Simulation summary

r2SCAN predicts that RuC2 (No. 71) has a density of 7.473 g/cm³, a mean distance to the nearest neighbour of 1.601 Å, a lattice constant a of 2.781 Å, a lattice constant b of 4.436 Å, a lattice constant c of 4.507 Å and a mean distance from the C site to its first shell of neighbours of 1.349 Å.

SevenNet-0 (machine-learned potential) predicts that Bi3O4I (No. 123) has a lowest optical phonon at the zone centre (negative if imaginary) of 38.20 cm⁻¹.

PBEsol gives B11 TiAu (No. 129) (+2.4% uniaxial strain along [001], other dimensions held) a density of states within about 0.2 eV of the Fermi level of 0.532 states/eV per atom, a mean Fermi velocity of 4.233 10⁵ m/s, an energy relative to the unstrained cell of 6.410 meV/atom and a uniaxial stress, positive in tension of 4.962 GPa.

r2SCAN predicts that LaAg5 (No. 216) has an energy of formation of -0.19 eV/atom.

r²SCAN+rVV10 predicts that LaNi (Cmcm) has a volume of 22.2 Å³/atom.

PBEsol gives tetragonal PdO (No. 131) a volume of 12.3 Å³/atom. Measurements on it find a volume of 12.23 Å³/atom (diffraction).

r2SCAN predicts that zinc-blende HgSe (-1% biaxial strain in the (110) plane) (remark: without LO-TO splitting) has a top optical phonon of 119 cm-1. When unstrained HgSe (F-43m) is measured, the highest zone-centre phonon is 133 cm⁻¹ (90 K, Raman scattering).

r2SCAN gives SnTaNbO6 (No. 8) (+1% biaxial strain in the (001) plane) an energy relative to the unstrained cell of 1.639 meV/atom and a mean in-plane stress, positive in tension of 1.787 GPa.

optB88-vdW predicts that Mg6ZrSn (No. 38) (remark: doubtful) has a density of states within about 0.2 eV of the Fermi level of 0.598 states/eV per atom.

MACE-MPA-0 (machine-learned potential) gives Ba2SnGe (Amm2) a lowest optical phonon at the zone centre (negative if imaginary) of 55.28 cm⁻¹.

r2SCAN gives Pb4SSe2Te (Pmm2) a mean electron mass of 0.19 m_e.

r²SCAN+D3(BJ)-ATM gives YZrZn6 (P-6m2) an energy of formation of -0.33 eV/atom.